r2SCAN predicts that cubic CaZrO₃ has a calculated band gap E_g of 3.88 eV. PBE gives simple cubic Ge a cell volume per atom of 19.9 Å³/atom. As measured, Ge (Fd-3m) has a volume of 22.63 Å³/atom (298 K, diffraction). PET-OMat-S (machine-learned potential) predicts that monoclinic TiPtNi₂Si₄ (space group Pm) (-0.75% uniaxial strain along [001]) (remark: doubtful: it relaxed to a cell whose proportions differ from the given one's by over 8%) has a total energy per atom referenced to zero strain of 0.239 meV atom⁻¹ and a uniaxial tensile stress (negative in compression) of -0.698 GPa. PBE predicts that rhombohedral perovskite KNbO₃ (started as R3c) has a cell volume per atom of 13.4 Å³/atom. As measured, KNbO3 (P4mm) has a volume of 12.98 Å³/atom (diffraction).